Benchmark for ZrFe2Zn20 (Fd-3m)

Lattice constant a
- experiment: 13.941 Å (polycrystal, powder X-ray diffraction)
- calculated, r2SCAN: 13.73 Å